{"compound": "calcium titanate-type MgAl₂O₄", "method": "TM", "volume [Å³/atom]": 8.5, "observed": "MgAl2O4 (Fd-3m): volume = 9.45 Å³/atom (diffraction)"}
{"compound": "BSe", "space_group": "R3̄m", "method": "PET-MAD-S 1.6+D3(BJ) (machine-learned potential)", "volume [Å³/atom]": 15.6}
{"compound": "AlAs", "space_group": "P4₂/mnm", "method": "LDA", "volume [Å³/atom]": 23.5, "observed": "AlAs (F-43m): volume = 22.67 Å³/atom (diffraction)"}
{"compound": "MgZn₃S₂Se₂", "space_group": "R3m", "system": "+0.5% uniaxial strain along [0001]", "method": "MACE-MPA-0 (machine-learned potential)", "volume [Å³/atom]": 22.8}
{"compound": "BaZnGa", "space_group": "Imm2", "method": "r²SCAN+D3(BJ)+SOC", "volume [Å³/atom]": 25.4}
{"compound": "In₂Ga₂AlP₅", "space_group": "I4̄m2", "method": "PBEsol", "volume [Å³/atom]": 22.2}
{"compound": "KAu", "space_group": "Fm3̄m", "method": "LDA", "volume [Å³/atom]": 32.5}
{"compound": "Mg₂SeTe", "space_group": "R3m", "system": "-3.6% biaxial strain in the (0001) plane", "method": "vdW-DF-cx", "volume [Å³/atom]": 29.3}
{"compound": "Al₄PAs₃", "space_group": "Pmm2", "method": "PET-OMat-S (machine-learned potential)", "volume [Å³/atom]": 22.8}
{"compound": "AgBS₂", "space_group": "C2/c", "system": "-3% biaxial strain in the (001) plane", "method": "HSE06+D3", "volume [Å³/atom]": 19.0}
{"compound": "BeCd3Te3Se", "space_group": "R3m", "method": "r2SCAN", "volume [Å³/atom]": 30.1}
{"compound": "TaTiMoRh", "space_group": "P4mm", "method": "HSE06", "volume [Å³/atom]": 15.6}
{"compound": "Ti₆GaSn₂", "space_group": "P6̄2m", "method": "PET-MAD-S 1.6 (machine-learned potential)", "volume [Å³/atom]": 18.2}
{"compound": "SrAl4O7", "space_group": "C2/c", "system": "+2% uniaxial strain along [010]", "method": "PBEsol", "volume [Å³/atom]": 13.2, "observed": "unstrained SrAl4O7 (C2/c): volume = 13.03 Å³/atom (diffraction)"}
{"compound": "B82-Zr₂Al", "space_group": "P6₃/mmc", "method": "HSE06", "volume [Å³/atom]": 20.5}
{"compound": "Cs₃RbBr₈", "space_group": "Cm", "method": "PBEsol", "volume [Å³/atom]": 43.4}
{"compound": "ZrTi₂CdIn₂", "space_group": "I4/mmm", "method": "r2SCAN", "volume [Å³/atom]": 19.8}
{"compound": "ScS₂", "space_group": "C2/m", "method": "r2SCAN", "volume [Å³/atom]": 19.7}
{"compound": "YPtP₂", "space_group": "I4̄m2", "method": "r2SCAN", "volume [Å³/atom]": 18.6}
{"compound": "GaAl2As3", "space_group": "Immm", "method": "SG4", "volume [Å³/atom]": 18.2}
{"compound": "K2NaH3F6", "space_group": "C2/m", "method": "PBEsol", "volume [Å³/atom]": 15.1}
{"compound": "CaPt₃Al₂", "space_group": "P6/mmm", "method": "r²SCAN+rVV10", "volume [Å³/atom]": 17.5}
{"compound": "HfNb₂C₂", "space_group": "Immm", "method": "MACE-MPA-0 (machine-learned potential)", "volume [Å³/atom]": 14.0}
{"compound": "ZnIn6SnN8", "space_group": "P-42m", "method": "PET-OMat-S (machine-learned potential)", "volume [Å³/atom]": 15.6}